GFN1-xTB (tight binding) run on rock-salt TiN in Fm-3m, +0.8% uniaxial strain along [111] (remark: without LO-TO splitting) finished: highest optical phonon frequency at Γ = 283 cm⁻¹
DFT-PBEsol run on RhAl in P6_3/mmc (remark: without LO-TO splitting) finished: highest optical phonon frequency at Γ = 371 cm⁻¹
PET-OMAD-S (machine-learned potential) run on rock-salt TiC in Fm-3m, +1.6% biaxial strain in the (110) plane (remark: without LO-TO splitting) finished: highest optical phonon frequency at Γ = 508 cm⁻¹
DFT-PBEsol run on PdTe2 in P-3m1, +2.4% biaxial strain in the (0001) plane (remark: without LO-TO splitting) finished: highest optical phonon frequency at Γ = 175 cm⁻¹
SevenNet-l3i5 (machine-learned potential) run on Ti3NbCN3 in P4mm (remark: without LO-TO splitting) finished: highest optical phonon frequency at Γ = 681 cm⁻¹
DFT-r2SCAN run on CaCuSe2 in P4/mmm (remark: without LO-TO splitting) finished: highest optical phonon frequency at Γ = 236 cm⁻¹
DFT-PBE run on GaBP2 in P3m1 (remark: without LO-TO splitting) finished: highest optical phonon frequency at Γ = 695 cm⁻¹
DFT (LDA) run on MgLi2O2 in P-3m1 (remark: without LO-TO splitting) finished: highest optical phonon frequency at Γ = 629 cm⁻¹
PET-OMat-S (machine-learned potential) run on Ga2AlP2N in I-4m2 (remark: without LO-TO splitting) finished: highest optical phonon frequency at Γ = 501 cm⁻¹
PET-OMAD-S (machine-learned potential) run on Na2HgO2 in I4/mmm (remark: without LO-TO splitting) finished: highest optical phonon frequency at Γ = 625 cm⁻¹
DFT-PBEsol run on AlN, at 20 GPa (remark: without LO-TO splitting) finished: highest optical phonon frequency at Γ = 787 cm⁻¹ [experiment: AlN (F-43m): highest zone-centre phonon = 646 cm⁻¹ (film, infrared spectroscopic ellipsometry)]
DFT-PBEsol run on β-CsCl (remark: without LO-TO splitting) finished: highest optical phonon frequency at Γ = 98 cm⁻¹ [experiment: CsCl (Pm-3m): highest zone-centre phonon = 101 cm⁻¹ (film, far-infrared transmission)]
PET-MAD-S 1.6 (machine-learned potential) run on TiMoN2 in Imm2 (remark: without LO-TO splitting) finished: highest optical phonon frequency at Γ = 593 cm⁻¹
PET-OMAD-S (machine-learned potential) run on TiTa2Ru3 in P4/mmm (remark: without LO-TO splitting) finished: highest optical phonon frequency at Γ = 277 cm⁻¹
DFT-PBEsol run on zircon-type LuVO4 in I41/amd, at 3 GPa (remark: without LO-TO splitting) finished: highest optical phonon frequency at Γ = 923 cm⁻¹ [experiment: LuVO4 (I41/amd) at ambient pressure: highest zone-centre phonon = 901 cm⁻¹ (Raman)]
PET-OMAD-S (machine-learned potential) run on thiogallate-type CdAl2Se4 (remark: without LO-TO splitting) finished: highest optical phonon frequency at Γ = 367 cm⁻¹
DFT (LDA) run on GaBNAs in P-6m2 (remark: without LO-TO splitting) finished: highest optical phonon frequency at Γ = 918 cm⁻¹
DFT-PBEsol run on rock-salt SrO in Fm-3m (remark: without LO-TO splitting) finished: highest optical phonon frequency at Γ = 206 cm⁻¹ [experiment: highest zone-centre phonon = 227 cm⁻¹ (infrared dielectric response)]
PET-OMat-S (machine-learned potential) run on TiWCo6 in P-6m2 (remark: without LO-TO splitting) finished: highest optical phonon frequency at Γ = 287 cm⁻¹
PET-OMat-S (machine-learned potential) run on PbZnS2 in P-4m2 (remark: without LO-TO splitting) finished: highest optical phonon frequency at Γ = 267 cm⁻¹
DFT-PBEsol run on cubic SrF2, -2.4% biaxial strain in the (001) plane (remark: without LO-TO splitting) finished: highest optical phonon frequency at Γ = 308 cm⁻¹ [experiment: unstrained SrF2 (fluorite, Fm-3m): highest zone-centre phonon = 383 cm⁻¹ (300 K)]
DFT-PBEsol run on A-La2O3, at 7.5 GPa (remark: without LO-TO splitting) finished: highest optical phonon frequency at Γ = 460 cm⁻¹ [experiment: La2O3 (P-3m1) at ambient pressure: highest zone-centre phonon = 408 cm⁻¹ (single crystal, Raman spectroscopy)]
DFT-PBEsol run on cubic CeO2, at 4 GPa (remark: without LO-TO splitting) finished: highest optical phonon frequency at Γ = 449 cm⁻¹ [experiment: CeO2 (cubic fluorite, Fm-3m) at ambient pressure: highest zone-centre phonon = 464 cm⁻¹ (ceramic, 300 K, Raman scattering)]
DFT (LDA) run on ordered Mg0.5Zn0.5Se in P3m1 (remark: without LO-TO splitting) finished: highest optical phonon frequency at Γ = 300 cm⁻¹
DFT-PBEsol run on AlB2N2P in P3m1 (remark: without LO-TO splitting) finished: highest optical phonon frequency at Γ = 1040 cm⁻¹
PET-OMAD-S (machine-learned potential) run on BeH2 in P3121 (remark: without LO-TO splitting) finished: highest optical phonon frequency at Γ = 2023 cm⁻¹
MACE-MPA-0 (machine-learned potential) run on L11 PtCu in R-3m (remark: without LO-TO splitting) finished: highest optical phonon frequency at Γ = 220 cm⁻¹
DFT-r2SCAN run on TiMo3 in Cmmm (remark: without LO-TO splitting) finished: highest optical phonon frequency at Γ = 256 cm⁻¹
DFT-PBEsol run on B2 TiRu in Pm-3m (remark: without LO-TO splitting) finished: highest optical phonon frequency at Γ = 229 cm⁻¹
PET-OMAD-S (machine-learned potential) run on RbLaS2 in R-3m (remark: without LO-TO splitting) finished: highest optical phonon frequency at Γ = 202 cm⁻¹
DFT-r2SCAN run on Ta2WN3 in P-6 (remark: without LO-TO splitting) finished: highest optical phonon frequency at Γ = 665 cm⁻¹
PET-OMAD-S (machine-learned potential) run on Al3NAs2 in I-4m2 (remark: without LO-TO splitting) finished: highest optical phonon frequency at Γ = 479 cm⁻¹